Calculated properties

Calculations on Al$_{2}$B$_{2}$P$_{2}$O$_{11}$ [C2, no. 5] with DFT (r2SCAN) yield a volume of 17.6 Å³ per atom.
Calculations on TiFeRh$_{2}$ [Fm$\bar{3}$m, no. 225] with DFT-PBE yield a calculated band gap of 0.00 eV.
Calculations on SrRh3Ge2 [Imma] with DFT (r2SCAN) yield a density of 8.55 g/cm³, an energy above competing phases of -55 meV/atom, a cohesive energy of 5.08 eV/atom and a states at Fermi level of 0.35 per eV per atom.
Calculations on CoThTe$_{3}$ [Cmcm, no. 63] with DFT (r2SCAN) yield a density of 8.66 g/cm³, an energy above competing phases of 95 meV/atom, a cohesive energy of 4.33 eV/atom and a states at Fermi level of 0.26 per eV per atom.
With r2SCAN+rVV10, we obtain for ScTa$_{2}$O$_{6}$Br [Cmcm, no. 63] a density of 6.49 g/cm³ and a cohesive energy of 6.96 eV/atom.
With vdW-DF3-opt2, we obtain for Ca$_{2}$IrAlP$_{2}$ [Ibam, no. 72] a volume of 18.2 Å³ per atom.
With DFT (r2SCAN), we obtain for VMnB [Pnma, no. 62] an energy of formation of -0.48 eV per atom.
With r2SCAN+rVV10, we obtain for Y$_{2}$Bi$_{2}$Te$_{3}$ [R$\bar{3}$m, no. 166] a net moment of 0.00 μB per atom.
With DFT (r2SCAN), we obtain for GdPt2 [I41/amd] a volume of 21.4 Å³ per atom. Experimentally, GdPt2 (Fd-3m) has a volume of 18.54 Å³/atom (diffraction).
With DFT (r2SCAN), we obtain for Mo$_{3}$Be$_{8}$Al [R3m, no. 160] a net moment of 0.00 μB per atom.
With PBEsol+U+V (U and V by linear response), we obtain for orthorhombic YMnO$_{3}$ (element: Mn) a largest moment of an atom by PBEsol+U+V of 3.41 μB.
With DFT-PBE, we obtain for LuIr3Ge2 [P6/mmm] a calculated band gap of 0.00 eV.
Calculations on ThCuSn [P6$_{3}$/mmc, no. 194] with DFT (r2SCAN) yield a shear modulus of 44 GPa and a Young's modulus of 114 GPa.
With DFT (r2SCAN), we obtain for NaBeSb [P6$_{3}$/mmc, no. 194] an electronic permittivity by r2SCAN of 8.64.
With r2SCAN+U, we obtain for Sr2FeRhO6 [I4/mmm] a net moment of 0.00 μB per atom.
With r2SCAN+rVV10, we obtain for Cs$_{3}$YBr$_{6}$ [P4$_{2}$/m, no. 84] a volume of 37.8 Å³ per atom.
With DFT-PBE, we obtain for YbAuSn [P$\bar{6}$2m, no. 189] a density of 11.33 g/cm³, a cohesive energy of 3.35 eV/atom and a states at Fermi level of 0.97 per eV per atom.
Calculations on Zr$_{8}$TiO [C2/m, no. 12] with DFT (r2SCAN) yield a net moment of 0.00 μB per atom.
Calculations on Mn2Rh2Al [I4/mmm] with DFT (r2SCAN) yield a net moment of 0.00 μB per atom.
Calculations on Ca$_{3}$SiH$_{2}$ [Pnma, no. 62] with an optimally tuned hybrid yield a calculated band gap of 0.89 eV.
Calculations on Re$_{2}$Ru$_{5}$B$_{13}$ [P3m1, no. 156] with DFT (r2SCAN) yield a centre of the filled Ru d states of -4.27 eV.
Calculations on Sc$_{2}$CoCuGa$_{2}$ [P2$_{1}$/m, no. 11] with DFT-PBE yield a net moment of 0.00 μB per atom.
With r2SCAN+rVV10, we obtain for HfSnSe3 [Pnma] a net moment of 0.00 μB per atom.
With DFT (r2SCAN), we obtain for La2Co2PdP4 [P-4m2] a density of 6.63 g/cm³, an energy above competing phases of 60 meV/atom, a cohesive energy of 4.93 eV/atom and a states at Fermi level of 0.34 per eV per atom.
With DFT (r2SCAN), we obtain for Co2FeSb [Fm-3m] a density of 9.13 g/cm³, an energy above competing phases of 217 meV/atom, a cohesive energy of 4.11 eV/atom and a states at Fermi level of 1.08 per eV per atom.
With DFT (r2SCAN), we obtain for Ni$_{3}$HgSnS$_{2}$ [R$\bar{3}$m, no. 166] a density of 8.17 g/cm³, an energy above competing phases of -12 meV/atom, a cohesive energy of 3.73 eV/atom and a states at Fermi level of 0.39 per eV per atom.
Calculations on BiTe$_{2}$O$_{5}$Br [P4/mmm, no. 123] with r2SCAN+rVV10 yield a calculated band gap of 1.16 eV.
With r2SCAN+U, we obtain for KCoO$_{2}$ [C2/c, no. 15] a largest atomic moment of 2.68 μB, a magnetisation of 0.00 T and a lead of parallel spins over the best other order of -74.8 meV per magnetic atom.
Calculations on Li$_{2}$B$_{2}$S$_{5}$ [Cmcm, no. 63] with DFT-PBEsol yield a density of 1.88 g/cm³.
Calculations on Cs$_{2}$SnAs$_{2}$ [Ibam, no. 72] with AFQMC on the volume (against r2SCAN+rVV10) yield a correction by AFQMC to the volume of 0.1 %.
With DFT-PBE, we obtain for Gd$_{6}$FeSb$_{2}$ [P$\bar{6}$2m, no. 189] an energy of formation of -0.58 eV per atom.
Calculations on AuP [I4/mmm, no. 139] with DFT (r2SCAN) yield a net moment of 0.00 μB per atom.